DFT results

When 2H-NbLiS₂ is calculated with GGA-PBEsol, the volume is 15.4 Å³ per atom. As measured, it has a volume of 15.49 Å³/atom (diffraction).
When ZrTiH4 (C2/m) (-2% biaxial strain in the (001) plane) is calculated with GGA-PBE, the volume is 8.2 Å³ per atom.
We ran MACE-MPA-0 (machine-learned potential) on MnVZr (Imma, no. 74) (-0.75% uniaxial strain along [010]) and found that its volume is 15.4 Å³ per atom.
When KLiTa2O6 (R3) is calculated with SevenNet-l3i5+D3(BJ) (machine-learned potential), the volume is 12.4 Å³ per atom.
When Zn₅PbS₆ (P3m1, no. 156) is calculated with PBE+D3, the volume is 21.5 Å³ per atom.
We ran GGA-PBE on CsK₅S₆ (Amm2, no. 38) and found that its volume is 33.1 Å³ per atom.
When Al₂NiRu (P4/mmm, no. 123) (-1% biaxial strain in the (110) plane) is calculated with PET-MAD-S 1.6 (machine-learned potential), the volume is 12.4 Å³ per atom.
When wurtzite Si₀.₅Ge₀.₅ is calculated with MS2, the volume is 21.4 Å³ per atom.
When SnBaSO₆ (F4̄3m, no. 216) is calculated with GGA-PBE, the volume is 12.7 Å³ per atom.
We ran GFN1-xTB (tight binding) on NbSSe (P3m1) and found that its volume is 16.3 Å³ per atom.
We ran r²SCAN on RhGe (Pnma) (+1.6% uniaxial strain along [100]) and found that its volume is 15.1 Å³ per atom. As measured, unstrained RhGe (Pnma) has a volume of 15.01 Å³/atom (diffraction).
We ran r²SCAN on B2 cobalt aluminide (Pm3̄m, no. 221) (+2% uniaxial strain along [111]) and found that its volume is 11.4 Å³ per atom.
When tetragonal zirconium trialuminide (+4.5% biaxial strain in the (001) plane) is calculated with GGA-PBE, the volume is 18.7 Å³ per atom. Measurements on unstrained ZrAl3 (I4/mmm) find a volume of 17.34 Å³/atom (diffraction).
When TiSnBa₂O₆ (Amm2, no. 38) is calculated with GGA-PBE, the volume is 14.2 Å³ per atom.
When rock-salt zirconium nitride is calculated with GGA-PBE, the volume is 12.2 Å³ per atom. When it is measured, the volume is 11.99 Å³/atom (diffraction).
We ran MACE-MPA-0+D3(BJ) (machine-learned potential) on BaAl2ZrO6 (I-42m) and found that its volume is 10.9 Å³ per atom.
When In₂MgGeO₆ (R3, no. 146) is calculated with PBE+D3, the volume is 11.5 Å³ per atom.
We ran GGA-PBEsol on KLaHfNbO6 (F-43m) and found that its volume is 13.3 Å³ per atom.
When hexagonal boron nitride (at 1.5 GPa) is calculated with LDA, the volume is 8.4 Å³ per atom. In experiments on BN (P63/mmc) at ambient pressure, the volume is 9.04 Å³/atom (diffraction).
We ran vdW-DF-cx on GeZrO₄ (P4̄m2, no. 115) and found that its volume is 10.8 Å³ per atom. When GeZrO4 (I41/a) is measured, the volume is 10.41 Å³/atom (diffraction).
When Pd₃Co₁₁ (P3m1, no. 156) (+1.2% biaxial strain in the (0001) plane) is calculated with EAM (force field), the volume is 12.2 Å³ per atom.
When rhombohedral cadmium metastannate is calculated with PBEsol+D3, the volume is 13.1 Å³ per atom.
When ordered W₀.₅Mo₀.₅S₁.₅Se₀.₅ (P3m1, no. 156) (-3% biaxial strain in the (0001) plane) is calculated with MACE-MPA-0+D3(BJ) (machine-learned potential), the volume is 17.7 Å³ per atom.
We ran MACE-MPA-0 (machine-learned potential) on KIn2CSb (P4mm) (+3% biaxial strain in the (001) plane) and found that its volume is 29.9 Å³ per atom.